First-principles data

Formula	Symmetry	Case	measured	Method	Remark	Result
scandium niobate	Cmmm	-0.75% uniaxial strain along [100]	-	DFT-PBE	without LO-TO splitting	ω_max(Γ) 783 cm^-1
SnGe7	P3m1	-	-	DFT-PBEsol	-	unit cell dimension a 4.087 Å; length of lattice vector c 13.39 Å; D_calc 5.375 g/cm³; avg. NN distance rNN 2.476 Å; min. Ge–1NN distance 2.440 Å; longest Ge bond length in the first coordination shell 2.651 Å
Al2CuCo2Ni	P-4m2	-	-	DFT-PBEsol	-	formation enthalpy 0.18 eV/atom
C15 Al2Ca	-	-	bulk modulus = 47 GPa	DFT-PBE	-	compression modulus 56 GPa
In3Cu4ScO8	C2/m	-	-	DFT-PBEsol	-	theoretical minimum direct energy gap 0.668 eV
Al2GaP3	Cm	+4.5% uniaxial strain along [001]	-	PBE0@PBE	-	theoretical band-gap energy 2.80 eV
Al4GaSb5	R3m	-	Al0.8Ga0.2Sb (alloy, F-43m): band gap = 1.49 eV (300 K, cast ingot, p-type 8.6e17 to 2.8e18 cm-3, optical)	DFT-PBEsol	-	theoretical minimum direct energy gap 0.629 eV
Y3AlN4	R-3m	-	-	DFT-PBEsol	doubtful: it includes the strain energy of another functional's geometry	formation enthalpy -1.61 eV/atom
CuAu-ordered Ga2AsP	P-4m2	+1% biaxial strain in the (001) plane	unstrained GaP0.5As0.5 (alloy, F-43m): band gap = 2.05 eV	rSCAN	-	theoretical band-gap energy 1.38 eV
SiC	P63mc	+1% biaxial strain in the (0001) plane	unstrained SiC (4H, P63mc): band gap = 3.26 eV (300 K)	HSE06@PBE	doubtful: the k-mesh, or the interpolation on it, may be too coarse	theoretical band-gap energy 2.84 eV
CoNiSi4	P4/mmm	-0.8% uniaxial strain along [100]	-	DFT-PBEsol	-	average volume per atom 12.6 Å³/atom
GaBP2	P3m1	-	-	DFT-PBEsol	-	average volume per atom 15.6 Å³/atom
germanium monotelluride	F-43m	-	-	r2SCAN+rVV10	doubtful: it includes the strain energy of another functional's geometry	total energy with respect to the NaCl-type structure 333.6 meV per atom
WCrMg2O8	Amm2	-	-	DFT-PBEsol	-	average volume per atom 12.7 Å³/atom
Sn3S2Se4	-	two-dimensional (2D) nanosheet	-	DFT-HSE06	doubtful	E_vac − E_CBM 4.92 eV
hafnium titanate	I-4m2	at 5 GPa	HfTiO4 (orthorhombic, Pbcn): optical gap = 3.42 eV (film, annealed, indirect allowed transition, XPS Hf:Ti 0.38:0.62, optical absorption)	DFT-HSE06	-	theoretical band-gap energy 3.81 eV
LaRbF4	R-3m	+0.8% biaxial strain in the (0001) plane	unstrained LaRbF4 (Pnma): volume = 16.84 Å³/atom (295 K, diffraction)	MACE-MPA-0+D3(BJ) (machine-learned potential)	-	average volume per atom 19.7 Å³/atom
palladium silicide	P63/mmc	-	-	PET-OMat-S (machine-learned potential)	-	lowest ω_opt(Γ) (< 0 if imaginary) -138.7 cm^-1
sodium bismuth sulfide	Cccm	-	-	DFT-PBEsol	-	D_calc 5.313 g/cm³; avg. NN distance rNN 2.815 Å; unit cell dimension a 8.034 Å; cell length b 11.53 Å; length of lattice vector c 7.990 Å
CsCl-type ZrCu	-	-1% uniaxial strain along [110]	-	DFT-r2SCAN	-	theoretical band-gap energy 0.00 eV
ZrTi2TaVN5	Imm2	-4.5% uniaxial strain along [001], other dimensions held	-	SevenNet-0 (machine-learned potential)	-	strain-induced change in total energy 29.64 meV per atom; stress along the uniaxial loading direction (positive for tension) -21.91 GPa
Au2In3Sn	R3m	-	-	DFT-PBEsol	-	N(E) within ~0.2 eV of EF 0.358 states/eV per atom
GeSi3C4	P3m1	-0.75% uniaxial strain along [0001]	-	HSE06@PBE	-	theoretical band-gap energy 2.92 eV
TaBiC2	P3m1	-	-	DFT-r2SCAN	-	N(E) within ~0.2 eV of EF 0.327 states/eV per atom